{"formula": "InGaAlN3", "sg": "Cc", "xc": "r2SCAN+rVV10", "computed minimum direct band gap [eV]": 2.113}
{"formula": "montroydite (mercury(II) oxide)", "sg": "Pnma", "xc": "PBE0", "computed minimum direct band gap [eV]": 3.477}
{"formula": "orthorhombic ordered Zr0.5Ti0.5O2", "sg": "Cmmm", "case": "[100]–[010] shear strain: +4.5%", "xc": "DFT-PBE", "computed minimum direct band gap [eV]": 2.340, "measured": "unstrained Zr0.5Ti0.5O2 (alloy, Pbcn): band gap 3.65 eV (diffuse reflectance at room temperature)"}
{"formula": "Cd4SeTe3", "sg": "R3m", "case": "at 6 GPa", "xc": "DFT-PBE", "computed minimum direct band gap [eV]": 0.451}
{"formula": "beta-gallium selenide", "xc": "DFT-HSE06", "computed minimum direct band gap [eV]": 1.748, "measured": "smallest direct gap 1.97 eV (powder, diffuse reflectance)"}
{"formula": "InGaS2", "case": "sheet, +2% biaxial strain in its plane", "xc": "DFT-r2SCAN", "computed minimum direct band gap [eV]": 2.042}
{"formula": "trigonal InSc2N3", "sg": "P-3m1", "case": "+2% [0001] uniaxial strain, lateral dimensions fixed", "xc": "r2SCAN+D3(BJ)", "computed minimum direct band gap [eV]": 2.391}
{"formula": "trigonal ZnCd5S6", "sg": "P3m1", "case": "-0.5% (0001) biaxial strain", "xc": "DFT-PBE", "computed minimum direct band gap [eV]": 1.068}
{"formula": "trigonal ordered Cd0.5Zn0.5Te", "sg": "P3m1", "case": "-2% uniaxial strain parallel to [11-20]", "xc": "DFT-PBE", "computed minimum direct band gap [eV]": 0.559}
{"formula": "rhombohedral PbSiP2", "sg": "R3m", "xc": "PBE+D3(BJ)", "remark": "doubtful: the gap is so narrow that the bands may be crossed or inverted", "computed minimum direct band gap [eV]": 0.918}
{"formula": "cubic STO", "case": "+0.75% (001) biaxial strain", "xc": "DFT-r2SCAN", "computed minimum direct band gap [eV]": 2.608, "measured": "unstrained SrTiO3 (cubic perovskite, Pm-3m): smallest direct gap 3.75 eV"}
{"formula": "tetragonal NbTaK2O6", "sg": "P4mm", "xc": "GW (G0W0 from PBE)", "computed minimum direct band gap [eV]": 3.577}
{"formula": "tetragonal YCd2CP", "sg": "P4mm", "xc": "r2SCAN+rVV10", "computed minimum direct band gap [eV]": 0.639}
{"formula": "monoclinic titanium orthosilicate", "sg": "C2", "case": "+2% (001) biaxial strain", "xc": "HSE06+D3(BJ)-ATM", "computed minimum direct band gap [eV]": 5.488}
{"formula": "hexagonal ordered Si0.5Sn0.5", "sg": "P-6m2", "xc": "DFT-PBEsol", "computed minimum direct band gap [eV]": 0.182}
{"formula": "Hf3Se5Te", "case": "2D sheet, -0.8% uniaxial strain along the shortest lattice vector", "xc": "HSE06@PBE", "computed minimum direct band gap [eV]": 2.124}
{"formula": "cubic Ga4ZnCdO8", "sg": "F-43m", "case": "under 20 GPa pressure", "xc": "DFT-PBEsol", "computed minimum direct band gap [eV]": 2.552}
{"formula": "monoclinic ordered Sn0.5Ge0.5Te", "sg": "Cm", "xc": "DFT-HSE06", "computed minimum direct band gap [eV]": 0.231}
{"formula": "monoclinic Mo2W2Se7Te", "sg": "Pm", "xc": "GFN1-xTB (tight binding)", "remark": "doubtful: it relaxed to a cell whose proportions differ from the given one's by over 8%", "computed minimum direct band gap [eV]": 1.236}
{"formula": "orthorhombic Hf2CaSnO6", "sg": "Amm2", "case": "using the SnSrHf2O6 cell parameters", "xc": "HSE06@PBE", "computed minimum direct band gap [eV]": 4.382}
{"formula": "HfGeO4", "sg": "Cmmm", "xc": "PBEsol0", "computed minimum direct band gap [eV]": 4.010}
{"formula": "CdCl2", "sg": "R-3m", "case": "-1.5% uniaxial strain along [1-100]", "xc": "HSE06@PBE", "computed minimum direct band gap [eV]": 4.916, "measured": "unstrained CdCl2 (R-3m): band gap 6.4 eV (single crystal, near-normal-incidence reflectance)"}
{"formula": "rhombohedral AlGaO3", "sg": "R3c", "xc": "HSE06@PBE", "computed minimum direct band gap [eV]": 5.379, "measured": "AlGaO3 (alloy, R-3c): band gap 6.45 eV (film, XPS energy-loss onset)"}
{"formula": "AlH3", "sg": "Pnnm", "case": "-4.5% biaxial strain in the (010) plane", "xc": "HSE06@PBE", "remark": "doubtful: the step to a band edge, which was taken from another method's bands, may not hold here", "computed minimum direct band gap [eV]": 4.894, "measured": "unstrained AlH3 (R-3c): optical gap 3.72 eV (powder, UV-vis diffuse reflectance absorption edge)"}